Calculated properties

formula & space group & system & lab value & theory & remark & theoretical direct gap Eg,dir [eV] \\
\hline
copper tungsten sulfide & - & 2D sheet & - & HSEsol & - & 2.982 \\
orthorhombic antimony(III) selenide & Pnma & - & smallest direct gap = 1.22 eV & HSE06@PBE & - & 1.238 \\
rhombohedral Li2TiMoO6 & R3 & - & - & PBE & - & 2.750 \\
tetragonal BaCaTi2O6 & P4/mmm & - & - & HSE06+D3(BJ) & - & 3.479 \\
tetragonal SrCaTi2O6 & P4mm & ε_biax = +2.4% in the (001) plane & - & PW91 & - & 2.202 \\
monoclinic cobalt diarsenide & - & - & band gap = 0.35 eV (thermal gap, approximate) & r2SCAN & - & 0.261 \\
trigonal GaAl5N6 & P3m1 & - & - & GW (G₀W₀@PBE) & - & 4.980 \\
monoclinic ordered Ge0.25Si0.75 & P2/m & - & - & r2SCAN & - & 0.820 \\
tetragonal barium dioxide & - & ε_biax = +2% in the (110) plane & - & PBE & - & 2.361 \\
orthorhombic ordered Mg0.5Zn0.5O & Pmmn & - & Mg0.5Zn0.5O (alloy, P63mc): band gap = 4.5 eV (film) & LDA & - & 2.836 \\
GeSi4 & R-3m & -1.5% biaxial strain in the (0001) plane, other dimensions held & - & PBE & - & 1.385 \\
diamond cubic Si & Fd-3m & - & smallest direct gap = 3.4 eV (298 K, at Γ) & HSE06 & - & 3.320 \\
PbSi4C5 & P3m1 & - & - & PBE & doubtful: the gap is so narrow that the bands may be crossed or inverted & 0.957 \\
tetragonal ordered Hf0.25Zr0.75O2 & P4/mmm & under an applied pressure of 7.5 GPa & - & revPBE & - & 3.483 \\
cubic lanthanum aluminum oxide & Pm-3m & ε_biax = -1.2% in the (111) plane & unstrained LaAlO3 (perovskite, R-3c): band gap = 5.6 eV & HSE06@PBE & - & 5.298 \\
rhombohedral BiAlO3 & R3m & ε_biax = +2.4% in the (0001) plane & - & LDA & - & 3.014 \\
TiSSe & - & 2D sheet & - & GFN1-xTB (tight binding) & doubtful: the gap is so narrow that the bands may be crossed or inverted & 0.077 \\
trigonal ordered Sn0.125Si0.875C & P3m1 & - & - & HSE06@PBE & - & 3.508 \\
B1 rubidium fluoride & - & ε_biax = -2% in the (110) plane & unstrained RbF (Fm-3m): band gap = 10.3 eV & PBEsol & - & 5.499 \\
Hf3TiO8 & C222 & +2% biaxial strain in the (001) plane & - & r²SCANh & - & 4.346 \\
rhombohedral Cd2HfSnO6 & R3 & - & - & PBEsol & - & 1.701 \\
hexagonal ordered Si0.5Ge0.5 & P63mc & +1.5% [11-20]/[1-100] shear strain & - & PBE & doubtful: the gap is so narrow that the bands may be crossed or inverted & 0.209 \\
MnPS3 & C2/m & +2.25% uniaxial strain along [010] & unstrained MnPS3 (C2/m): band gap = 3.0 eV & rev-vdW-DF2 & - & 1.109 \\
BiSbSe3 & - & sheet, +4.8% biaxial strain in its plane & - & HSE03 & - & 1.230 \\
tetragonal KGe2Br5 & I4/mcm & using the KSn2Br5 cell parameters & - & SCAN & - & 2.433 \\
Sc2InGaSe6 & R3 & +2% biaxial strain in the (0001) plane & - & PBE & - & 0.560 \\
orthorhombic ordered Ge0.125Si0.875 & Amm2 & ε_biax = +0.5% in the (100) plane & - & optB86b-vdW & - & 0.599 \\
trigonal Ga3Al3P5As & P3m1 & ε_biax = -0.5% in the (0001) plane & - & HSE06@PBE & - & 2.293 \\
rutile ZnF2 & P42/mnm & +0.75% shear strain between [001] and [100] & unstrained ZnF2 (P42/mnm): band gap = 7.0 eV & PBEsol0 & - & 6.698 \\
GeSc2Se4 & I-4m2 & - & - & GW (G₀W₀@PBEsol) & - & 1.788 \\
hexagonal ordered W0.25Mo0.75S2 & P-6m2 & - & - & r²SCAN+rVV10 & - & 1.597 \\
2H-carborundum & - & wurtzite input cell & SiC (cubic, F-43m): smallest direct gap = 6.0 eV (300 K) & GW (G₀W₀@PBE) & - & 4.973 \\